DFT results

anatase HfO2 (I41/amd) by GGA-PBE (remark: doubtful: it includes the strain energy of another functional's geometry) -> ΔE_f -3.45 eV per atom [expt.: HfO2 (phase not stated): formation enthalpy = -271.5 kcal/mol (298 K)]
Cs2HfI6 (Fm-3m) by GGA-PBEsol -> average volume per atom 42.5 Å3/atom [expt.: volume = 43.46 Å³/atom (diffraction)]
Pb2TiBeSr (P4/nmm) by GGA-PBE -> lattice parameter along the a axis 4.617 angstrom, volumetric mass density 7.506 g cm⁻³, average nearest-neighbor distance 2.856 angstrom, maximum distance from Pb to its first-shell neighbors 2.737 angstrom
AlGaNP (Pmc2_1) by GGA-PBEsol -> maximum distance from Al to its first-shell neighbors 1.901 angstrom
LiZnPS4 (I-4) by DFT-LDA -> average volume per atom 19.8 Å3/atom [expt.: volume = 20.96 Å³/atom (diffraction)]
GeSiO4 (Cmmm), +1.6% (001) biaxial strain by r2SCAN meta-GGA -> strain energy 5.780 meV atom⁻¹, direction-averaged in-plane stress σ_ip (positive for tension) 7.291 GPa
PtZrS2Se2, 2D sheet, uniaxially strained by +4.5% along a shortest lattice vector by GGA-PBEsol (remark: doubtful) -> IP 5.85 eV
ScGaIn4N6 (Cm), in the unit cell of In4GaAlN6 by r2SCAN meta-GGA -> average nearest-neighbor distance 2.021 angstrom, average nearest-neighbor distance at the 4-coordinate Sc site 2.057 angstrom
Al3InP4 (P3m1) by rSCAN -> hole effective mass (harmonic mean over directions) 0.385 mₑ
CuK2Cl4 (P4/mmm), in the unit cell of K2PdCl4 by r2SCAN meta-GGA -> average nearest-neighbor distance 2.548 angstrom, average nearest-neighbor distance at the 4-coordinate Cu site 2.272 angstrom
CrB-type ZrCu, ε_[001] = +1%, uniaxial by GGA-PBEsol -> maximum distance from Zr to its first-shell neighbors 3.308 angstrom, strain averaged over the two transverse directions -0.333 %
GaB4N3As2 (Cm) by PET-OMAD-S+D3(BJ) (machine-learned potential) -> wavenumber of the lowest-lying optical phonon at the Brillouin zone centre (negative if imaginary) -118.9 cm-1
Au2PbO4 (I4_1/a) by GGA-PBEsol -> ΔE_f -0.46 eV per atom
Bi2Co2NbSc (R3m) by PET-OMat-S (machine-learned potential) -> stiffness matrix element C44 72.19 GPa, Voigt-Reuss-Hill Poisson ratio ν_VRH 0.258, longitudinal sound velocity v_l (polycrystalline) 4.487 km s⁻¹, v_t (polycrystal) 2.562 km s⁻¹, Debye temperature from elastic constants 315.5 K
NbTaCN (Cm), ε_[010] = -3.6%, uniaxial by DFT-LDA -> D(E) averaged from about 0.4 eV below to about 0.4 eV above E_F 0.374 states/eV per atom
GePb2O6 (C2) by GGA-PBE -> volumetric mass density 7.753 g cm⁻³, average nearest-neighbor distance 1.958 angstrom, lattice parameter along the a axis 10.41 angstrom, b 4.193 angstrom, cell length c 5.994 angstrom, angle between the a and c axes of the conventional cell 107.3 °
Ge4SeTe3 (C2/m), at 4 GPa by r2SCAN meta-GGA -> average volume per atom 23.9 Å3/atom
As2SeTe2 (C2/m) by DFT-LDA (remark: doubtful: it includes the strain energy of another functional's geometry) -> ΔE_f 0.01 eV per atom
GaScY2N4 (R-3m) by WC -> calculated min. direct gap 1.393 eV
Al2GaInN4 (P3m1) by optB86b-vdW -> calculated min. direct gap 0.953 eV
AlGa2As3 (P3m1), +2.4% (0001) biaxial strain by PW91 -> calculated min. direct gap 0.419 eV
AlB5N6 (P-62m) by PBE+D3(BJ) -> lattice parameter along the a axis 4.526 angstrom, cell length c 6.449 angstrom, volumetric mass density 2.396 g cm⁻³, average nearest-neighbor distance 1.486 angstrom
In3BP2As2 (Pmm2) by r2SCAN meta-GGA -> wavenumber of the lowest-lying optical phonon at the Brillouin zone centre (negative if imaginary) 37.07 cm-1
InGaSeTe (Cm), -1.5% biaxial strain in the (100) plane by GGA-PBE -> D(E) averaged from about 0.4 eV below to about 0.4 eV above E_F 0.396 states/eV per atom
In2Zn3S6 (P3m1), ε_[1-100] = +2.25%, uniaxial by r2SCAN+D3(BJ) -> lattice parameter along the a axis 3.914 angstrom, cell length c 18.00 angstrom, volumetric mass density 4.362 g cm⁻³, average nearest-neighbor distance 2.371 angstrom, minimum distance from In to its nearest neighbors 2.441 angstrom, maximum distance from In to its first-shell neighbors 2.710 angstrom [expt.: unstrained In2Zn3S6 (P3m1): a = 3.87, c = 18.9 Å (X-ray diffraction); unstrained In2Zn3S6 (hexagonal): density = 4.31 g/cm³ (calculated from lattice parameters)]
Al3Ga2InN6 (Cm), +4.5% shear, axes [010] and [100] by GGA-PBE -> hole effective mass (harmonic mean over directions) 0.647 mₑ, strain energy 6.589 meV atom⁻¹, shear stress component 3.958 GPa
Mo2W (P-3m1), ε_[0001] = +3%, uniaxial by r2SCAN meta-GGA -> wavenumber of the lowest-lying optical phonon at the Brillouin zone centre (negative if imaginary) 187.0 cm-1
L12 TiPd3 (Pm-3m) by EAM (force field) -> average volume per atom 15.7 Å3/atom [expt.: volume = 13.94 Å³/atom (diffraction)]
L12 Ru3Nb by r2SCAN+rVV10 -> K_0 296 GPa
PdMn2SSe2 (P3m1) by DFT-LDA (remark: doubtful: it includes the strain energy of another functional's geometry) -> ΔE_f -0.17 eV per atom
CdAl2HfO6 (P-3m1), +3% biaxial strain in the (0001) plane, other dimensions held by PET-MAD-S 1.6 (machine-learned potential) -> strain energy 22.36 meV atom⁻¹, direction-averaged in-plane stress σ_ip (positive for tension) 9.892 GPa
SnSi2C3 (Cmc2_1) by PET-OMAD-S (machine-learned potential) -> Debye temperature from elastic constants 755.3 K